DFT results

NaPd₄P₂ [P4₂/mnm, No. 136] | r2SCAN+rVV10 | volume 15.6 Å³ per atom
Cu3PSeS3 [Pmn21] | DD-r2SCANH with spin-orbit coupling | calculated band gap 1.78 eV; vs experiment: band gap 2.06 eV (photoelectrochemical analysis)
Ga₂HfCl₆ [P3̄1m, No. 162] | r2SCAN+rVV10 | calculated band gap 3.10 eV
Sr₄MnO₅ [R3̄m, No. 166] | r2SCAN+U | volume 15.8 Å³ per atom
Au₂HfIn [Fm3̄m, No. 225] | r2SCAN | shear modulus 26 GPa | Young's modulus 74 GPa
Li₈VO₆ [R3̄, No. 148] | r2SCAN (remark: the magnetic order is undecided) | largest atomic moment 0.79 μB | magnetisation 0.10 T | lead of parallel spins over the best other order 1 meV per magnetic atom
CsNaSnTe₅ [I4/mcm, No. 140] | HSE06 | calculated least direct gap 0.99 eV
KPt₂S₃ [R3̄m, No. 166] | DD-r2SCANH with spin-orbit coupling | calculated band gap 2.21 eV